Formula, Space group, System, Theory, Calculated lowest direct band-gap energy E_dir [eV], experimental value
orthorhombic PbHf3O8, #71, -, GLLB-SC, 3.383, -
tetragonal Si3Ge2Sn, #119, uniaxial strain ∥ [001]: -3.6%, r2SCAN+rVV10, 0.213, -
rhombohedral boron phosphide, #166, -, B3PW91, 3.770, "BP (F-43m): smallest direct gap = 4.25 eV (film, photo- and electroreflectance)"
tetragonal AlCd2KS4, #121, -, DD-RSH-CAM, 3.079, -
tetragonal Ga2CuLiSe4, #82, -, HISS, 2.569, -
tetragonal AlK2H5, #123, -, HSE06, 3.726, -
monoclinic rubidium hydrosulfide, #11, -, r²SCAN, 3.671, -
monoclinic PdSrO3, #12, -, B3PW91, 3.646, -